{"compound": "CsCl-type rhodium aluminide", "system": "under uniaxial strain of -2% in the [110] direction", "method": "DFT-r2SCAN", "average volume per atom [Å^3/atom]": 13}
{"compound": "CaAl2Te4", "space_group": "P4/nbm", "system": "biaxial ε_∥ = -0.5%, (001) plane", "method": "DFT-r2SCAN", "average volume per atom [Å^3/atom]": 32}
{"compound": "B4NP2As", "space_group": "Pm", "method": "GFN1-xTB (tight binding)", "average volume per atom [Å^3/atom]": 11}
{"compound": "Ca2ScTaO6", "space_group": "R-3", "method": "r2SCAN+D3(BJ)-ATM", "average volume per atom [Å^3/atom]": 12}
{"compound": "PbZnSeTe", "space_group": "P3m1", "method": "PET-OMat-S (machine-learned potential)", "average volume per atom [Å^3/atom]": 34}
{"compound": "Ca4LaB3O10", "space_group": "Cm", "lab value": "volume 13.01 Å³/atom (diffraction)", "method": "DFT-r2SCAN", "average volume per atom [Å^3/atom]": 13}
{"compound": "CuAgAl2Te4", "space_group": "I-4", "method": "optB88-vdW", "average volume per atom [Å^3/atom]": 30}
{"compound": "MgZr3", "space_group": "I4/mmm", "system": "+1.5% biaxial strain in the (001) plane", "method": "DFT-HSE06", "average volume per atom [Å^3/atom]": 23}
{"compound": "IrNi2Ge4", "space_group": "R-3m", "method": "r2SCAN+rVV10", "average volume per atom [Å^3/atom]": 15}
{"compound": "InHBr", "space_group": "C2/m", "method": "DFT-r2SCAN", "average volume per atom [Å^3/atom]": 33}
{"compound": "aluminum tetraoxycarbide (Al4CO4)", "space_group": "Cmc21", "system": "under uniaxial strain of +1.5% in the [001] direction", "lab value": "unstrained Al4CO4 (Cmc21): volume 12.46 Å³/atom (diffraction)", "method": "DFT-r2SCAN", "average volume per atom [Å^3/atom]": 12}
{"compound": "rutile lead dioxide", "system": "under uniaxial strain of +0.75% in the [100] direction", "lab value": "unstrained PbO2 (P42/mnm): volume 13.88 Å³/atom (diffraction)", "method": "DFT (LDA)", "remark": "doubtful: the cells may differ in a second way, such as a distortion that only some of them made, so their differences needn't come from the stated change", "average volume per atom [Å^3/atom]": 14}